Calculated properties

Crystal	Space group	Theory	Remark	Result	experiment
sulvanite NbCu3S4	-	vdW-DF3-opt2	-	lattice constant a 5.457 Å	a = 5.5 Å (294 K, diffraction)
β-PdH	-	RPBE	-	lattice constant a 4.164 Å	a = 4.09 Å
In2HgS4	Fd-3m	optB86b-vdW	-	lattice constant a 10.963 Å	a = 10.83 Å (spinel)
NbSe3	P21/m	HSEsol	-	lattice constant a 10.127 Å; lattice constant b 3.455 Å; lattice constant c 15.519 Å; cell angle β 109.32 degrees	-
AlB2-type ScB2	-	HSEsol	-	lattice constant a 3.123 Å; lattice constant c 3.487 Å	a = 3.148 Å (AlB2 type, X-ray powder diffraction)
anglesite (PbSO4)	Pnma	MS2	-	lattice constant a 8.442 Å; lattice constant b 5.389 Å; lattice constant c 6.973 Å	a = 8.48 Å (synchrotron powder XRD, on the paper's own axes)
δ-Ni3Nb	-	DFT (PBE)	-	lattice constant a 4.256 Å; lattice constant b 5.119 Å; lattice constant c 4.556 Å	a = 4.26, b = 5.116, c = 4.565 Å (diffraction, on the paper's own axes)
NaFeO2	Pna21	vdW-DF3-opt2	-	lattice constant a 5.666 Å; lattice constant b 7.003 Å; lattice constant c 5.399 Å	a = 5.672, b = 7.136, c = 5.377 Å (diffraction, on the paper's own axes)
β-AlK3F6	-	optB86b-vdW	-	lattice constant a 13.302 Å; lattice constant c 8.600 Å	-
antifluorite Rb2S	Fm-3m	optB88-vdW	-	lattice constant a 7.720 Å	a = 7.65 Å (antifluorite)
Co2ZnO4	Fd-3m	PBE0	-	lattice constant a 8.052 Å	a = 8.06 Å (spinel)
CdSb	Pbca	optB86b-vdW	-	lattice constant a 6.530 Å; lattice constant b 8.324 Å; lattice constant c 8.599 Å	a = 6.47 Å (300 K, on the paper's own axes)
A15 Nb3Pb	Pm-3n	DFT (PBE)	-	lattice constant a 5.372 Å	a = 5.27 Å (Cr3Si type)
CsOH	Cmc21	PBE0	-	lattice constant a 4.386 Å; lattice constant b 11.612 Å; lattice constant c 4.513 Å	-
alpha-MnAs	P63/mmc	revPBE+D3	-	lattice constant a 3.590 Å; lattice constant c 5.300 Å	a = 3.71, c = 5.691 Å (NiAs type, 293 K)
BiPS4	Ibca	DFT (PBEsol)	-	lattice constant a 10.864 Å; lattice constant b 10.686 Å; lattice constant c 19.181 Å	a = 10.601, b = 11.112, c = 19.661 Å (diffraction, on the paper's own axes)
Ru2VGe	Fm-3m	r2SCAN meta-GGA	-	lattice constant a 5.994 Å	-
WCl4	C2/m	r2SCAN meta-GGA	-	lattice constant a 12.195 Å; lattice constant b 6.461 Å; lattice constant c 8.294 Å; cell angle β 130.82 degrees	a = 11.782, b = 6.475, c = 8.062 Å (single crystal, single-crystal X-ray diffraction, on the paper's own axes)
VAgCs2S4	Fddd	LAK	-	lattice constant a 5.989 Å; lattice constant b 14.193 Å; lattice constant c 24.345 Å	a = 5.846, b = 13.943, c = 24.241 Å (diffraction, on the paper's own axes)
SnCs2P2Se6	P21/c	revPBE	it relaxed far from the starting structure	lattice constant a 10.865 Å; lattice constant b 14.108 Å; lattice constant c 11.626 Å; cell angle β 95.50 degrees	-
Nb3Br8	R-3m	MS2	-	lattice constant a 7.105 Å; lattice constant c 41.339 Å	a = 7.08, c = 38.975 Å (β)
Bi4GeTe7	P-3m1	HSE06+D3	-	lattice constant a 4.284 Å; lattice constant c 23.520 Å	a = 4.36 Å (GeSb4Te7 type, trigonal)
Li2MoO4	R-3	BLYP	-	lattice constant a 14.619 Å; lattice constant c 9.742 Å	a = 14.24 Å
α-BiB3O6	C2	PBE+D3	-	lattice constant a 7.124 Å; lattice constant b 5.090 Å; lattice constant c 6.572 Å; cell angle β 105.14 degrees	a = 7.116, b = 4.993, c = 6.508 Å (monoclinic, crystal structure from earlier work, on the paper's own axes)
VYO4	I41/amd	HSE06 hybrid DFT	-	lattice constant a 7.124 Å; lattice constant c 6.263 Å	a = 7.12, c = 6.29 Å (zircon)
SnCu2Tl2S4	Ibam	r2SCAN meta-GGA	-	lattice constant a 5.288 Å; lattice constant b 11.493 Å; lattice constant c 13.603 Å	a = 5.379, b = 11.268, c = 13.413 Å (175 K, diffraction, on the paper's own axes)
SrLiBO3	P21/c	HSE06+D3	-	lattice constant a 6.327 Å; lattice constant b 6.675 Å; lattice constant c 7.515 Å; cell angle β 121.78 degrees	a = 6.476, b = 6.684 Å (diffraction, on the paper's own axes)
B1 PbS	-	r2SCAN0	-	lattice constant a 5.956 Å	a = 5.94 Å (295 K, synchrotron X-ray powder diffraction)
AlSb	F-43m	r2SCAN+D3	-	lattice constant a 6.149 Å	a = 6.136 Å (sphalerite, 298 K)
hexagonal CrSi2	-	DFT (PBEsol)	-	lattice constant a 4.368 Å; lattice constant c 6.321 Å	a = 4.42, c = 6.35 Å (C40)
NiLu	Pnma	r2SCAN+D4	-	lattice constant a 6.890 Å; lattice constant b 4.008 Å; lattice constant c 5.294 Å	-
Bi3O4Cl	C2/c	DFT (PBEsol)	-	lattice constant a 19.150 Å; lattice constant b 5.667 Å; lattice constant c 5.679 Å; cell angle β 107.08 degrees	-